* NiPt (P-6m2), (11-20) surface, 6.7 Å film: AM05 theoretical energy band gap 0.00 eV [observed: bulk Pt0.5Ni0.5 (alloy, disordered fcc, Fm-3m): band gap 0 eV (a metal, no gap)]
* tetragonal SiS2 (I-42d): GW (G0W0 from PBE) theoretical energy band gap 4.61 eV
* Ge₂BiSb₃Te₈ (Cm): HSE06@PBE (remark: doubtful: the step to a band edge, which was taken from another method's bands, may not hold here) theoretical energy band gap 0.35 eV
* α-Al2O3 (R-3c), (0001) surface, 6.5 Å film: HSE06@PBE theoretical energy band gap 6.85 eV [observed: bulk Al2O3 (R-3c): band gap 9.0 eV]
* Ga₂AlP₂As (P3m1), (112̄0) face, 5.9 Å slab: DFT (r2SCAN) theoretical energy band gap 0.61 eV
* Pb₂Al₃GaO₈ (P1): DFT (LDA) theoretical energy band gap 3.58 eV
* GaAlN2, (11-20) film, about 8 Å thick, with In for the outermost Ga: HSE06@PBE theoretical energy band gap 2.32 eV
* HfZrO4 (I41/a), (110) surface, 5.4 Å film: PBE0@PBE theoretical energy band gap 5.49 eV
* cubic SrF₂ (Fm3̄m): HSE06@PBE theoretical energy band gap 9.13 eV
* Sr3As4 (Fdd2), (010) surface, 8.9 Å film: DFT (r2SCAN) theoretical energy band gap 0.89 eV
* ThSiO₄ (I4₁/amd): DFT-PBEsol theoretical energy band gap 5.02 eV
* BiTeCl (P63mc), sheet, 1 layer: HSE06@PBE theoretical energy band gap 2.45 eV [observed: bulk BiTeCl (polar hexagonal layered, P63mc): band gap 0.7 eV (optical spectroscopy)]